Formula	Symmetry	experiment	Functional	Remark	Top optical phonon [cm-1]
B1 cesium iodide	-	CsI (Pm-3m): highest zone-centre phonon 63.71 cm⁻¹ (measured phonon dispersion)	DFT (LDA)	without LO-TO splitting	72
PbGeP$_2$	I-42d, No. 122	-	PET-OMAD-S (machine-learned potential)	without LO-TO splitting	368